{"formula": "strontium dioxide (SrO2)", "sg": "C2/c", "xc": "BEEF-vdW", "volume [Å³/atom]": 15.9, "expt.": "SrO2 (I4/mmm): volume 13.76 Å³/atom (diffraction)"}
{"formula": "GaInCdSe2Te2", "sg": "C2", "xc": "OFR2", "volume [Å³/atom]": 30.3}
{"formula": "MgMoN2", "sg": "P63/mmc", "xc": "DFT (PBEsol)", "static dielectric constant": 15.5}
{"formula": "Mo3Ge2Si4", "sg": "C222", "xc": "r2SCAN meta-GGA", "formation energy [eV/atom]": -0.29}
{"formula": "scheelite-type strontium molybdate(VI)", "sg": "I41/a", "case": "biaxial ε_∥ = +1.5%, (100) plane", "xc": "r2SCAN meta-GGA", "lattice constant c [Å]": 12.16, "density [g/cm³]": 4.612, "mean distance to the nearest neighbour [Å]": 1.912, "shortest distance from Mo to its first shell of neighbours [Å]": 1.773, "longest distance from Mo to its first shell of neighbours [Å]": 1.777, "strain normal to the (100) plane [%]": -1.377, "expt.": "unstrained SrMoO4 (I41/a): a = 5.395, c = 12.026 Å (diffraction); unstrained SrMoO4 (tetragonal, I41/a): density 4.701 g/cm³ (298 K)"}
{"formula": "Zr2Hf2O", "sg": "P4/mmm", "xc": "MACE-MPA-0 (machine-learned potential)", "bulk modulus [GPa]": 130}
{"formula": "Cd3GeI8", "sg": "R-3m", "case": "(0001) biaxial strain, ε_∥ = +1%, ε_⊥ = 0", "xc": "r2SCAN+rVV10", "lowest optical phonon at the zone centre (negative if imaginary) [cm⁻¹]": 37.28}
{"formula": "C49 hafnium disilicide", "case": "biaxial ε_∥ = +1%, (010) plane", "xc": "rev-vdW-DF2", "density of states within about 0.2 eV of the Fermi level [states/eV per atom]": 0.259}
{"formula": "HgNaCsS2", "sg": "I-4m2", "xc": "DFT (PBEsol)", "volume [Å³/atom]": 27.0}
{"formula": "Pt3C", "sg": "R-3c", "xc": "r2SCAN meta-GGA", "formation energy [eV/atom]": 0.36}
{"formula": "Ti5Cr", "sg": "P4/mmm", "xc": "DFT (PBEsol)", "volume [Å³/atom]": 15.6}
{"formula": "CaSrSTe", "sg": "R3m", "xc": "HSE06 hybrid DFT", "mean electron effective mass [m_e]": 0.38}
{"formula": "alpha-CdSO4", "sg": "Pmn21", "xc": "r2SCAN meta-GGA", "remark": "without LO-TO splitting", "highest zone-center phonon frequency [cm-1]": 1140}
{"formula": "AgCu3Cl4", "sg": "I-42m", "xc": "MACE-MPA-0 (machine-learned potential)", "elastic constant C44 [GPa]": 7.73, "Poisson's ratio (Hill average)": 0.414}
{"formula": "ZrTiAu", "sg": "I4mm", "xc": "PBEsol+DMFT", "largest lasting moment of a d shell in the paramagnet [μB]": 0.088, "largest instantaneous moment of a d shell [μB]": 1.642, "mass enhancement of the quasiparticles": 1.081}
{"formula": "Se2Cl", "sg": "C2/m", "xc": "DFT-LDA", "volume [Å³/atom]": 23.7}
{"formula": "PdZr2Sb3", "sg": "P-4m2", "xc": "optB88-vdW", "calculated band gap [eV]": 0.00}
{"formula": "Al3Co2Mn", "sg": "Cmmm", "xc": "DFT (PBEsol)", "remark": "not the ground state", "calculated band gap [eV]": 0.00}
{"formula": "Mg3Ti4", "sg": "P6/mmm", "xc": "rMS-RPBEl", "calculated band gap [eV]": 0.00}
{"formula": "ZrHfLa2N2O4", "sg": "C2", "xc": "DFT (PBEsol)", "hole mass (harmonic mean over directions) [m_e]": 1.148, "shear modulus (Hill average) [GPa]": 91.75, "Young's modulus (Hill average) [GPa]": 235.4, "highest zone-centre vibration of the computed cell [cm⁻¹]": 816.0, "energy of mixing from LaHfNO2 and LaZrNO2 in the I212121 structure [meV/atom]": 0.026, "Poisson's ratio (Hill average)": 0.283}
{"formula": "InSc", "sg": "P4/mmm", "xc": "optPBE-vdW", "resistivity times mean free path, ρλ (along c) [10⁻¹⁶ Ω m²]": 15.02}
{"formula": "Cu3PSSe3", "sg": "Cm", "xc": "DFT (PBEsol)", "volume [Å³/atom]": 19.1}
{"formula": "Ga2Al2SrBaO8", "sg": "P-3", "case": "(0001) biaxial strain, ε_∥ = +1%, ε_⊥ = 0", "xc": "TASK", "calculated smallest direct gap [eV]": 5.791}
{"formula": "Cs3YNb2O8", "sg": "P-3m1", "xc": "r2SCAN+D3(BJ)", "static dielectric constant": 11.5}
{"formula": "TaTiVC3", "sg": "C2", "xc": "AM05", "density of states within about 0.4 eV of the Fermi level [states/eV per atom]": 0.404}
{"formula": "Ga2InB2P5", "sg": "R3m", "case": "at 1.5 gigapascals", "xc": "r2SCAN meta-GGA", "remark": "without LO-TO splitting", "highest zone-center phonon frequency [cm-1]": 741}
{"formula": "NbW2Mo9", "sg": "Immm", "case": "+1.5% biaxial strain in the (010) plane", "xc": "HISS", "calculated band gap [eV]": 0.00}
{"formula": "AlLa3C", "sg": "Pm-3m", "xc": "MACE-MPA-0 (machine-learned potential)", "lowest optical phonon at the zone centre (negative if imaginary) [cm⁻¹]": -75.42}
{"formula": "FeCoGa2", "sg": "C2/m", "xc": "SOGGA11", "calculated band gap [eV]": 0.00}
{"formula": "Hf2PbSiO8", "sg": "Cmm2", "xc": "DFT (PBEsol)", "mean electron effective mass [m_e]": 0.36}
{"formula": "GaAl2PAs2", "sg": "I-4m2", "case": "-2% uniaxial strain along [001]", "xc": "HSE06 hybrid DFT", "calculated band gap [eV]": 2.00}
{"formula": "Zn4SeS3F4", "sg": "P1", "xc": "HSE06+BSE", "binding energy of the lowest direct exciton [eV]": 1.186}